Calculated properties

Task: estimate the GFN1-xTB (tight binding) result for ordered In$_{0.75}$Ga$_{0.25}$N (No. 166) (under an applied pressure of 7.5 GPa).
Answer: mean atomic volume 12.7 Å³ per atom

Task: estimate the SevenNet-0+D3(BJ) (machine-learned potential) result for Ce$_2$HfO$_6$ (No. 164).
Answer: mean atomic volume 12.4 Å³ per atom

Q: What does r²SCAN+D3(BJ) give for CH4N2S (Pmc21) (at 4 GPa)?
A: The mean atomic volume is 8.7 Å³ per atom.

Q: What does DFT-PBEsol give for Hf$_8$NiPd (No. 123) (+1% uniaxial deformation along [110])?
A: The mean atomic volume is 19.5 Å³ per atom.

Task: estimate the MACE-MPA-0 (machine-learned potential) result for As$_3$MoPRe (No. 8).
Answer: mean atomic volume 16.1 Å³ per atom

Q: What does PET-OMat-S (machine-learned potential) give for W3MoCu2Al10 (P4/mmm) (-0.5% biaxial strain in the (001) plane)?
A: The mean atomic volume is 14.7 Å³ per atom.

Q: What does DFT-PBEsol give for GaMnRu$_2$ (No. 166)?
A: The mean atomic volume is 12.9 Å³ per atom.

Q: What does r²SCAN+rVV10 give for RhCu4Al5 (C2/m) (+4.5% biaxial strain in the (010) plane)?
A: The mean atomic volume is 14.6 Å³ per atom.

Q: What does r²SCAN+rVV10 give for CoIr$_3$ (No. 221) ((001) biaxial strain, ε = +1.2%)?
A: The mean atomic volume is 13.5 Å³ per atom.

Experimentally, Ca3OSi (Pnma) has a volume of 20.98 Å³/atom (diffraction).
Task: estimate the SOGGA result for Ca$_3$OSi (No. 74).
Answer: mean atomic volume 20.2 Å³ per atom

Q: What does r²SCAN+SOC give for BiLi$_6$O$_8$Ta (No. 42)?
A: The mean atomic volume is 9.7 Å³ per atom.

Task: estimate the hybrid DFT (HSE06) result for RuScZn$_5$ (No. 123).
Answer: mean atomic volume 17.1 Å³ per atom

Measurements on unstrained OZr3 (R-3c) find a volume of 17.83 Å³/atom (diffraction).
Q: What does DFT-PBEsol give for OZr$_3$ (No. 182) ((11-20) biaxial strain, ε = -1.5%)?
A: The mean atomic volume is 17.2 Å³ per atom.

Q: What does DFT-PBEsol give for Cr$_2$HfN$_5$Ti$_2$ (No. 166) (remark: not the ground state)?
A: The mean atomic volume is 9.4 Å³ per atom.

Q: What does rev-vdW-DF2 give for P$_4$Te$_3$ (No. 166)?
A: The mean atomic volume is 22.6 Å³ per atom.

Task: estimate the DFT-PBEsol result for Pb3Si2C3 (Fmm2).
Answer: mean atomic volume 19.1 Å³ per atom